First-principles data

Within optB86b-vdW, Bi2SSe2 (R-3m) is found to have a formation energy of -0.4 eV per atom.
dihafnium sulfide (P63/mmc) (+1.2% (10-10) biaxial strain) was studied in LDA (remark: doubtful), where its density of states within about 0.2 eV of the Fermi level equals 0.490 states/eV per atom.
Experimentally, unstrained InSe (R3m) has a thermal conductivity of 8.5 W/(m K) (in the basal plane, 295 K, beam-offset time-domain thermoreflectance). Experimentally, unstrained InSe (γ, R3m) has a thermal conductivity of 1.74 W/(m K) (along c). Within rev-vdW-DF2, γ-indium monoselenide (-2% (0001) biaxial strain) is found to have a lowest optical phonon at the zone centre (negative if imaginary) of 38.45 cm⁻¹, a mean lattice thermal conductivity at 300 K of 6.706 W/(m K), a lattice thermal conductivity across the c axis at 300 K of 9.345 W/(m K), a lattice thermal conductivity along the c axis at 300 K of 1.429 W/(m K) and a mean lattice thermal conductivity at 300 K with a single isotope of each element of 6.832 W/(m K).
Cs2K2ZnSb2 (R-3m) was studied in SevenNet-0 (machine-learned potential), where its shear modulus (Hill average) equals 4.57 GPa, its Young's modulus (Hill average) equals 11.23 GPa, its elastic constant C11 equals 12.29 GPa, its elastic constant C12 equals 4.43 GPa, its elastic constant C13 equals 3.06 GPa and its elastic constant C33 equals 16.51 GPa.
Experiment gives unstrained CsF (Fm-3m) a volume of 27.11 Å³/atom (diffraction). rock-salt CsF (Fm-3m) (+0.8% uniaxial strain along [001]) was studied in PBEsol, where its volume equals 27 Å³ per atom.
Al2Ga2GeSb2Te (C2) was studied in r²SCAN+D3(BJ), where its formation energy equals -0.2 eV per atom.
LuAgZn2 (Fm-3m) was studied in PET-OMat-S (machine-learned potential) (remark: without LO-TO splitting), where its highest zone-center phonon frequency equals 164 cm⁻¹.
LaWN3 (P21/m) (on the lattice of YWN3) was studied in PBEsol (remark: doubtful), where its static dielectric constant equals 23.